DFT results

Q: What does LAK give for Co2ZnSi2 (P4/mbm) (remark: doubtful: it includes the strain energy of another functional's geometry)?
A: The formation energy per atom is -0.01 eV/atom.

Q: What does DFT (LDA) give for Hf3Se2 (I4/mmm)?
A: The formation energy per atom is -1.01 eV/atom.

Q: What does PBEsol+D3(BJ) give for SrSi2 (P-3m1) (remark: doubtful: it includes the strain energy of another functional's geometry)?
A: The formation energy per atom is -0.47 eV/atom.
As measured, SrSi2 (I41/amd) has a formation enthalpy of -120.9 kJ/mol (298 K, Knudsen effusion mass spectrometry and weight loss).

Q: What does DFT-PBEsol give for W3Cr (Cmmm)?
A: The formation energy per atom is 0.08 eV/atom.

Q: What does DFT-HSE06 give for BaSr5SO3Te2 (Cm)?
A: The formation energy per atom is -2.25 eV/atom.

Task: estimate the DFT-PBEsol result for MgZrAuAg (F-43m).
Answer: formation energy per atom -0.43 eV/atom

Task: estimate the PBEsol+D3(BJ) result for MgHgS2 (R3m).
Answer: formation energy per atom -0.93 eV/atom

Task: estimate the r²SCAN+SOC result for CdHg2Zn2Se5 (I-4m2).
Answer: formation energy per atom -0.58 eV/atom

Task: estimate the DFT-HSE06 result for Hf2TaC3 (P-3m1).
Answer: formation energy per atom -0.99 eV/atom

Q: What does DFT-r2SCAN give for Ag2CdSnSTe3 (Cm)?
A: The formation energy per atom is -0.30 eV/atom.

Task: estimate the vdW-DF2 result for Ag4Ge2TeS5 (Cm).
Answer: formation energy per atom -0.28 eV/atom

Q: What does optB88-vdW give for Cu2Ni2AgAuIn4 (Cm) (remark: doubtful: it includes the strain energy of another functional's geometry)?
A: The formation energy per atom is -0.06 eV/atom.

Q: What does PET-MAD-S 1.6 (machine-learned potential) give for GaAl4AsSb4 (R3m)?
A: The formation energy per atom is -0.28 eV/atom.

Task: estimate the r²SCAN-L result for PtNiSi2 (Pmc21).
Answer: formation energy per atom -0.48 eV/atom

Q: What does r²SCAN+rVV10 give for InAl3P3Sb (P3m1)?
A: The formation energy per atom is -0.44 eV/atom.

Q: What does PET-OMat-S (machine-learned potential) give for CaGe2Al2 (P4/nmm)?
A: The formation energy per atom is -0.24 eV/atom.

Task: estimate the DFT-r2SCAN result for Zr3TaCN3 (Amm2).
Answer: formation energy per atom -1.56 eV/atom

Task: estimate the MS-B86bl result for ZrGa2Ge (P4/mmm).
Answer: formation energy per atom -0.43 eV/atom

Task: estimate the DFT (LDA) result for Ni2MnCu (C2/c) (remark: not the ground state; doubtful: it includes the strain energy of another functional's geometry).
Answer: formation energy per atom 0.16 eV/atom

Q: What does DFT-r2SCAN give for BaZnAuGa2 (Imm2)?
A: The formation energy per atom is -0.53 eV/atom.

Task: estimate the AM05 result for SrNbO3 (P4/mbm) (remark: doubtful: it includes the strain energy of another functional's geometry).
Answer: formation energy per atom -2.83 eV/atom

Task: estimate the DFT-HSE06 result for La3Cd (Pm-3m) (remark: doubtful: it includes the strain energy of another functional's geometry).
Answer: formation energy per atom -0.12 eV/atom

Q: What does DFT-PBEsol give for GaB2Sb3 (P3m1)?
A: The formation energy per atom is 0.35 eV/atom.

Task: estimate the DFT (LDA) result for Nb2RuN (P-6m2).
Answer: formation energy per atom -0.63 eV/atom